- delafossite InAgO2 (R-3m, No. 166), -1% uniaxial strain along [11-20]: WC (remark: without LO-TO splitting) highest zone-center phonon 600 cm⁻¹; vs experiment: unstrained InAgO2 (3-layer polytype, R-3m): highest zone-centre phonon = 614 cm⁻¹ (powder, Raman)
- Mg3CdO4 (Pmmm), +1.5% uniaxial strain along [100]: r2SCAN meta-GGA longest distance from Mg to its first shell of neighbours 2.240 Å, mean transverse strain -0.322 %
- rocksalt MgO, +3.6% biaxial strain in the (110) plane: r2SCAN meta-GGA density 3.420 g/cm³, mean distance to the nearest neighbour 2.123 Å, shortest distance from Mg to its first shell of neighbours 2.123 Å, longest distance from Mg to its first shell of neighbours 2.173 Å, strain normal to the (110) plane -1.197 %; vs experiment: unstrained MgO (periclase, cubic, Fm-3m): density = 3.6 g/cm³
- NiO (R-3m): HSE06 hybrid DFT calculated band gap 4.52 eV; vs experiment: band gap = 4.0 eV (powder, O K-edge x-ray emission and absorption)
- Pt2SeS (Fmmm, No. 69): GGA-PBEsol elastic Debye temperature 200.7 K
- SnGeSi4 (I-4m2, No. 119): r2SCAN meta-GGA volume 22.7 Å³ per atom
- VPt3Se2Te6 (P3m1, No. 156): rVV10 formation energy -0.07 eV per atom
- antiperovskite Li3OI: WC formation energy -1.58 eV per atom